DFT results

We ran HSE06@PBE on a (100)-oriented Ga3PSb2 surface (Imm2) (slab thickness = 8.3 Å) and found that its calculated E_gap is 1.42 eV. When K3TeH (Pm-3m) is calculated with PBE+D3(BJ), the calculated E_gap is 3.05 eV. When a (001) film of Pt2GeSi (about 7 Å thick (on the ordered crystal's own axes), with Pb for the outermost Ge) is calculated with AM05, the calculated E_gap is 0.00 eV. When Rb4SeS (P4/mmm) is calculated with HSE06@PBE, the calculated E_gap is 2.71 eV. When a (100)-oriented LiAg3 surface (I4/mmm) (slab thickness = 7.9 Å) is calculated with PBE+D4, the calculated E_gap is 0.00 eV. We ran GGA-PBEsol on a (010) film of HfZrO4 (about 10 Å thick (on the ordered crystal's own axes), with Se for the outermost O) and found that its calculated E_gap is 1.88 eV. We ran LAK on a (100)-oriented HfSnO4 surface (Cmmm) (slab thickness = 13.4 Å) and found that its calculated E_gap is 2.16 eV. When GaSe (P63/mmc) is measured, the band gap is 2.3 eV (film, 3 layers, 77 K, scanning tunnelling spectroscopy). When a 2D sheet of 2H beta-GaSe (2-layer slab) is calculated with r2SCAN meta-GGA, the calculated E_gap is 2.02 eV. When S (Fddd) is measured, the band gap is 2.65 eV (direct). When S (C2) is calculated with PBE+D3(BJ), the calculated E_gap is 1.84 eV. When Pb3Zr2TiO9 (P3m1) is calculated with PBE0, the calculated E_gap is 4.83 eV. We ran GGA-PBEsol on a (11-20)-oriented LiCuClBr surface (P3m1) (slab thickness = 3.9 Å) and found that its calculated E_gap is 2.52 eV. When TaNb2Ru9 (P-3m1) is calculated with GGA-PBEsol, the calculated E_gap is 0.00 eV.